Computed values

formula & space group & case & experimental value & method & remark & result \\
\hline
K2AgVSe4 & Fddd, #70 & - & - & r²SCAN+rVV10 & - & net magnetization 0.0 Bohr magnetons per atom \\
LaBi2O4Cl & P4/mmm, #123 & - & LaBi2O4Cl (P21/c): band gap 2.79 eV (powder, optical absorption edge) & r²SCAN+rVV10 & - & theoretical smallest valence-to-conduction band separation at the same k-point 2.00 eV \\
BaCu2Se2 & I4/mmm, #139 & - & - & HSE & - & E_f -1.1 eV/atom \\
AuUSe & I4/mmm, #139 & - & - & GGA-PBE & - & atomic volume 23 Å^3/atom \\
UTa5Si3 & Fmmm, #69 & - & - & GGA-PBE & - & atomic volume 17 Å^3/atom \\
RbAlTiO4 & P63 & - & - & r²SCAN & - & atomic volume 17 Å^3/atom \\
Ho5In3 & I422, #97 & - & - & r²SCAN & 4f moments left out & maximum on-site magnetic moment 0.39 μB; J_s 0.05 T; Fermi-level spin polarization magnitude 5 % \\
EuIrGaSn & Amm2, #38 & - & - & LDA & - & E_f -0.7 eV/atom \\
ScMgAl2B2C2 & P3m1, #156 & - & - & r²SCAN & - & D_calc 3.19 g/cm3; energy above the convex hull of competing phases 93 meV/atom; cohesion energy 5.43 eV/atom; electronic density of states at the Fermi level N(E_F) 0.11 per eV per atom \\
Li3N & R-3m, #166 & - & - & r²SCAN & - & net magnetization 0.0 Bohr magnetons per atom \\
Mg2Si & Fm-3m, #225 & - & shear modulus 47.6 GPa (single crystal, isotropic average of measured single-crystal elastic constants), Young's modulus 117.7 GPa & r²SCAN & - & shear modulus 51 GPa; Young's modulus 119 GPa \\
TaNb4MoPt2 & P-4m2, #115 & - & - & r²SCAN+rVV10 & - & D_calc 12.81 g/cm3; cohesion energy 7.13 eV/atom; electronic density of states at the Fermi level N(E_F) 1.08 per eV per atom \\
Zr6NiSn2 & P-62m, #189 & nonmagnetic calculation & - & r²SCAN & - & D_calc 7.23 g/cm3; cohesion energy 5.52 eV/atom; electronic density of states at the Fermi level N(E_F) 0.82 per eV per atom \\
Ba4(Se2)(HF2)2F4 & I4/mmm, #139 & - & - & r²SCAN+rVV10 & - & D_calc 4.53 g/cm3; cohesion energy 4.74 eV/atom \\
LuNiH3 & Cmcm, #63 & - & - & r²SCAN & the magnetic order is undecided & net magnetization 0.1 Bohr magnetons per atom \\
Pb2HfMoO6 & P-1, #2 & - & - & r²SCAN+U & - & shear modulus 77 GPa; Young's modulus 200 GPa \\
Fe3V2O8 & R-3m, #166 & - & - & r²SCAN & - & D_calc 4.64 g/cm3; energy above the convex hull of competing phases 72 meV/atom; cohesion energy 5.58 eV/atom; electronic density of states at the Fermi level N(E_F) 0.27 per eV per atom \\
Ag2HgSI2 & C2221, #20 & - & - & r²SCAN & - & net magnetization 0.0 Bohr magnetons per atom \\
Rb4Pb2Hf3O7 & P-1, #2 & - & - & r²SCAN & - & net magnetization 0.0 Bohr magnetons per atom \\
KCo2S2 & I4/mmm, #139 & - & - & r²SCAN & - & relative volume expansion due to spin polarization 9.54 %; Σ_M 1.90 % \\
Mg3Co2H12 & P-3, #147 & nonmagnetic calculation & - & r²SCAN & - & E_f -0.2 eV/atom \\
RuP3 & Im-3, #204 & - & - & GGA-PBE & - & E_f -0.4 eV/atom \\
RbAgSe & P63/mmc, #194 & - & - & r²SCAN & - & D_calc 5.07 g/cm3; cohesion energy 2.86 eV/atom \\
Rb2TeS2 & Imm2, #44 & - & - & an optimally tuned hybrid (PBE-based, with a spin-orbit correction) & - & theoretical E_g,dir − E_g,fund (OT hybrid functional) 0.09 eV \\